First-principles data

Q: What does r2SCAN linear response, Monte Carlo give for MnGeTe3 (R-3) (transition: Curie)?
A: The TC from linear-response Jij is 269 K.

Q: What does DFT-r2SCAN give for RbErBeO3 (P63/mmc)?
A: The mass density is 6.10 g/cm3 and the formation energy with respect to competing phases is 83 meV per atom.

Task: estimate the DFT-PBE result for tetragonal antiperovskite Mn3GeN.
Answer: atomic volume 11.3 Å³ per atom

Q: What does DD-r2SCANH with spin-orbit coupling give for Cs2CaCl4 (Pbam)?
A: The calculated electronic band gap is 8.22 eV.

Q: What does r2SCAN+rVV10 give for CsK2Au3Sb2 (R-3m)?
A: The energy release (−ΔE) on reactive uptake of O2 is 5.39 eV per molecule and the first-step O2 uptake by mass is 3.8 %.

Q: What does DFT-r2SCAN give for Cs2MnPdF6 (Fm-3m)?
A: The bulk modulus is 72 GPa.

Q: What does DFT-PBE give for La2Os2I (P63/mmc)?
A: The mass density is 8.89 g/cm3, the formation energy with respect to competing phases is -36 meV per atom, the cohesive energy per atom is 5.91 eV per atom and the D(EF) is 1.05 per eV per atom.

Task: estimate the r2SCAN+D4 result for Bi4Al3I13 (Cm).
Answer: calculated electronic band gap 1.52 eV

Task: estimate the G₀W₀@r2SCAN result for NaPS3 (Cc).
Answer: smallest vertical quasi-particle gap at the G₀W₀ level with an r²SCAN reference 4.61 eV and r2SCAN-based G0W0 direct–fundamental gap difference 0.28 eV

Task: estimate the DFT-PBE result for EuMgIn3 (I-4m2).
Answer: total magnetic moment per atom 1.41 μ_B/atom

Task: estimate the DFT-r2SCAN result for Mn2FeS3 (P6322).
Answer: mass density 4.40 g/cm3, formation energy with respect to competing phases 70 meV per atom and cohesive energy per atom 4.19 eV per atom

Task: estimate the DFT-PBE result for ScTi2Fe2Al3 (P4mm).
Answer: atomic volume 15.0 Å³ per atom

Q: What does DFT-r2SCAN give for K3Mn10Ge2As5 (P4mm)?
A: The heat of formation is -0.46 eV per atom.

Q: What does a Pourbaix diagram (r2SCAN, with tabulated energies of ions and oxides) give for CuTaO3 (R-3c)?
A: The highest atomic fraction in aqueous or gaseous species (excluding O and H atoms) at pH 1 over the potential range −0.7 to 0.7 V is 50 %, the V(O-containing solid products)/V(parent) at maximum ΔG_pbx over −0.7 to 0.7 V, pH 1 is 0.0 and the maximum Pourbaix decomposition energy at pH 1 from −0.7 to 0.7 V is 0.37 eV per atom.

Q: What does r2SCAN+D4 give for As2TeSe2 (P1)?
A: The atomic volume is 30.4 Å³ per atom.

Q: What does DFT-r2SCAN give for lacunar spinel GaTa4Se8?
A: The mass density is 8.32 g/cm3, the formation energy with respect to competing phases is 2 meV per atom, the cohesive energy per atom is 5.10 eV per atom and the D(EF) is 0.56 per eV per atom.

Q: What does the RPA on the volume (on PBEsol's orbitals) give for wurtzite GaAs (P63mc)?
A: The equilibrium volume V0 within the random phase approximation (RPA) is 22.84 Å³ per atom.
In the lab, GaAs (F-43m) shows a volume of 22.59 Å³/atom (diffraction).

Task: estimate the r2SCANh result for PbF2 (P63/mmc).
Answer: total magnetic moment per atom 0.00 μ_B/atom

Task: estimate the PBEsol+DMFT at 600 K, paramagnetic result for PdCrCl6 (P2/c).
Answer: maximum persistent local magnetic moment along one axis in the paramagnetic state (DMFT) 3.0 Bohr magnetons and DMFT band gap in the paramagnetic phase 0.5 eV

Task: estimate the DFT-r2SCAN result for K2Zr2O5 (C2/c).
Answer: total magnetic moment per atom 0.00 μ_B/atom

Task: estimate the r2SCAN+U+rVV10 result for Ca4CoO5 (C2/m) (remark: the magnetic order is undecided).
Answer: total magnetic moment per atom 0.30 μ_B/atom

Q: What does DFT-r2SCAN give for Sr3Os2Tc2O12 (C2)?
A: The atomic volume is 12.5 Å³ per atom.

Task: estimate the DFT-HSE06 result for BaSr2Br6 (I4/mmm).
Answer: calculated electronic band gap 5.38 eV

Q: What does r2SCAN+U fit to orders give for Fe4F13 (P4/mmm) (transition: Néel)?
A: The mean-field T_N from exchange constants fitted to magnetic orderings is 619 K, the Weiss temperature θ from a fit to spin-configuration energies is -657 K, the magnon bandwidth from energy mapping is 65 meV and the magnon velocity from energy mapping is 21.6 km s⁻¹.

Q: What does DFT-r2SCAN give for Ta3Mn5Sn2 (R-3m)?
A: The largest atom-resolved magnetic moment is 3.18 Bohr magnetons, the saturation magnetisation μ_0M_s is 0.82 T, the absolute spin polarisation at the Fermi level is 18 % and the energy gain of the FM state over the most stable alternative spin configuration is 78 meV per magnetic atom.

Task: estimate the r2SCAN+rVV10 result for Au4OF2 (I-42d).
Answer: atomic volume 16.6 Å³ per atom

Q: What does r2SCAN+D4 give for PSF3 (P21/c)?
A: The atomic volume is 18.1 Å³ per atom.

Task: estimate the r2SCAN+U result for NaMnWBr6 (P312).
Answer: total magnetic moment per atom 0.00 μ_B/atom

Q: What does r2SCAN+U give for Sr3Mn2O8 (Imm2)?
A: The calculated electronic band gap is 1.67 eV.

Task: estimate the DFT-r2SCAN result for K2Ag2IrO4 (C2/m).
Answer: atomic volume 20.2 Å³ per atom

Q: What does DFT-r2SCAN give for Mn7ThO12 (Pm)?
A: The heat of formation is -2.30 eV per atom.

Q: What does r2SCAN+U give for CaVSiO5 (C2/c) (remark: the magnetic order is undecided)?
A: The largest atom-resolved magnetic moment is 0.79 Bohr magnetons, the saturation magnetisation μ_0M_s is 0.00 T and the energy gain of the FM state over the most stable alternative spin configuration is -1 meV per magnetic atom.